α-P4S3 in Pnma by revPBE (remark: it relaxed far from the starting structure) → lattice constant a 13.920 Å, lattice constant b 13.046 Å, lattice constant c 18.388 Å [observed: a = 10.456, b = 9.548, c = 13.625 Å (diffraction, on the paper's own axes)]
cubic TlI by HSE06+D3 → computed least direct gap 2.48 eV [observed: TlI (Cmcm): band gap = 2.87 eV (single crystal, 2 K, polarised reflectance)]
spinel CuRh2S4 in No. 227 by vdW-DF-cx → lattice constant a 9.759 Å [observed: a = 9.788 Å (cuprorhodsite)]
NbN in Fm-3m by BLYP → elastic constant C33 579 GPa, elastic constant C44 67.2 GPa, elastic constant C66 67.2 GPa [observed: C44 = 117 GPa (295 K, neutron scattering)]
Pd2HfGa in No. 225 by DFT-PBE → lattice constant a 6.427 Å
cubic perovskite CsCaCl3 by DFT-HSE06 → energy of formation -2.44 eV per atom
w-AlN by vdW-DF-cx → bulk modulus 199 GPa [observed: bulk modulus = 202 GPa (wurtzite)]
rock-salt YbSe in No. 225 by AM05 → elastic constant C33 154 GPa, elastic constant C44 30.7 GPa, elastic constant C66 30.7 GPa